First-principles data

At the SevenNet-0 (machine-learned potential) level, ordered AgIn0.5Ga0.5Se2 [I-4] (3 + 3 superlattice) shows a volume of 27.4 Å3/atom.
At the DFT (PBEsol) level, ZrHfCN [P3m1] (3 + 3 superlattice) (remark: doubtful: it includes the strain energy of another functional's geometry) shows a formation energy from the elements of -1.34 eV/atom.
At the DFT (PBE) level, Ti2LaKO6 [Pmm2] (remark: doubtful) shows a hole effective mass (harmonic mean over directions) of 1.400 mₑ.
According to rev-vdW-DF2, a nanosheet of WSeTe (remark: doubtful) has an EA of 4.07 eV.
At the DFT-LDA level, a nanosheet of BiScSe2Te (remark: doubtful) shows a VBM depth below vacuum of 6.40 eV.
According to PET-MAD-S 1.6 (machine-learned potential), InAgAuCu [P4/mmm] (1 + 1 superlattice) has a volume of 16.9 Å3/atom.
According to DFT-LDA, 1T-TiSeS [P3m1] (1 + 1 superlattice) has a theoretical VBM–CBM gap of 0.00 eV.
At the PW91 level, TiSe2 [I-42d] shows a volume of 30.6 Å3/atom. In the lab, TiSe2 (P-3m1) shows a volume of 21.80 Å³/atom (diffraction).
According to PBE0, ordered W0.5Mo0.5SeS [P-6m2] (2 + 2 superlattice) has a theoretical VBM–CBM gap of 1.79 eV. In the lab, W0.5Mo0.5SeS (alloy, P63/mmc) shows an optical gap of 1.74 eV (nanostructure, UV-Vis absorbance).
According to DFT (PBE), ordered Sc0.25Al0.25In0.5N [P2/m] (1 + 1 superlattice) has a volume of 11.5 Å3/atom.
At the PET-MAD-S 1.6 (machine-learned potential) level, AlBN2 [P3m1] shows a formation energy from the elements of -1.11 eV/atom.
At the DFT (PBEsol) level, ordered PbS0.5Se0.25Te0.25 [Pm] shows a volume of 28.9 Å3/atom.
According to DFT (PBE), MoHfN2 [P-6m2] has an a of 2.958 Å, a c of 5.823 Å, a ρ of 11.38 g/cm3, an avg. NN distance rNN of 2.211 Å and an average nearest-neighbor distance around Hf (CN = 6) of 2.316 Å.
At the hybrid DFT (HSE06) level, 2H delafossite copper indium oxide shows a theoretical VBM–CBM gap of 1.51 eV.
According to PBE+D3(BJ), a nanosheet of BiSbS3 (remark: doubtful) has an EA of 5.23 eV.
At the PW91 level, NiPtCo [P3m1] (remark: doubtful: it includes the strain energy of another functional's geometry) shows a formation energy from the elements of 0.03 eV/atom.
At the DFT (PBEsol) level, ordered In0.5Ga0.25Al0.25As0.5P0.5 [Pm] (2 + 2 superlattice) shows an average nearest-neighbor distance around P (CN = 4) of 2.463 Å and an average nearest-neighbor distance around As (CN = 4) of 2.536 Å.
At the r2SCAN+D4 level, a sheet of InAlO3 (two layers, turned 180°, O over a deeper O) (remark: doubtful) shows a WF of 8.36 eV.
At the r2SCAN+rVV10 level, a sheet of CoO2 (two layers, parallel, O over a deeper O) shows a mean density of states in a window of roughly ±0.2 eV centred on EF of 0.653 states/eV per atom, a degree of spin polarisation around EF of -98.62 % and a maximum local spin moment of 0.720 Bohr magnetons.
At the Stillinger-Weber (force field) level, ordered Zn0.5Cd0.5S0.5Te0.25Se0.25 [Fmm2] (1 + 1 superlattice) shows an incompressibility of 66 GPa.
At the DFT (PBEsol) level, TaNbW2C2N2 [Pmm2] (1 + 1 superlattice) shows a formation energy from the elements of -0.77 eV/atom.
At the PBEsol+D3 level, SiGeC6 [P-4m2] (2 + 2 superlattice) shows a theoretical VBM–CBM gap of 1.05 eV.
At the SevenNet-0 (machine-learned potential) level, ordered Ba0.5Sr0.5O2 [Amm2] (1 + 1 superlattice) shows an incompressibility of 49 GPa.
According to DFT (PBEsol), Zr2CN [C2/m] has a mean density of states in a window of roughly ±0.4 eV centred on EF of 0.258 states/eV per atom.